First-principles data

With HSE06, we obtain for the (110) surface of WRu5Al4 [P4/mmm] (8.4 Å film) a theoretical band-gap energy of 0.00 eV.
Calculations on the (010) Cu$_2$SiSeTe$_2$ surface [Cmc2$_1$] (10.5 Å slab) with HSE06 yield a theoretical band-gap energy of 0.52 eV.
Calculations on RhCo$_3$ [P6$_3$/mmc] with PBEsol+SOC yield a theoretical band-gap energy of 0.00 eV.
Calculations on the (010) FePd$_2$Ni$_6$ surface [C2/m] (5.3 Å slab) with HSE06 yield a theoretical band-gap energy of 0.00 eV.
Calculations on La$_2$Ir$_2$Pt$_2$P$_3$ [I$\bar{4}$m2] with r2SCAN yield a theoretical band-gap energy of 0.00 eV.
Calculations on the (10-11) surface of Li2CeN2 [P-3m1] (10.7 Å film) with N12 yield a theoretical band-gap energy of 1.02 eV.
With HSE06, we obtain for the (110) RuFeP$_4$ surface [P2/m] (9.7 Å slab) a theoretical band-gap energy of 0.23 eV.
With HSE06, we obtain for Al$_4$PAsBiSb [Pm] a theoretical band-gap energy of 0.72 eV.
Calculations on the (001) wolframite-type MgWO$_4$ surface [P2/c] (4.9 Å slab) with PBE0@PBE yield a theoretical band-gap energy of 7.03 eV. As measured, MgWO4 (P2/c) has an optical gap of 4.17 eV (at an unstated temperature, by ultraviolet–visible spectroscopy, on a sample made by solid-state reaction).
Calculations on the (100) YNiCuSi$_2$ surface [I$\bar{4}$m2] (7.9 Å slab) with r2SCAN+rVV10 yield a theoretical band-gap energy of 0.00 eV.
Calculations on the (0001) La$_2$Pd$_6$B surface [P$\bar{3}$m1] (10.6 Å slab) with GAM yield a theoretical band-gap energy of 0.00 eV.
With MVS, we obtain for the (110) RhBi$_2$ surface [P$\bar{1}$] (9.7 Å slab) a theoretical band-gap energy of 0.00 eV. When bulk RhBi2 (phase not stated) is measured, the band gap is 0 eV (a metal, no gap).
With HISS, we obtain for Ru$_3$Pt$_2$Ni [P3m1] a theoretical band-gap energy of 0.00 eV.
With SOGGA, we obtain for the (001) Zr$_2$PtGe$_2$ surface [C2/m] (17.4 Å slab) a theoretical band-gap energy of 0.00 eV.
Calculations on the (10$\bar{1}$1) omega-phase Ti surface (6.8 Å slab) with HSE06 yield a theoretical band-gap energy of 0.00 eV. Measurements on bulk Ti (hexagonal) find a band gap of 0 eV (a metal, no gap).
With LDA, we obtain for Ir$_4$Bi$_3$AsS$_4$ [R3] a theoretical band-gap energy of 0.83 eV.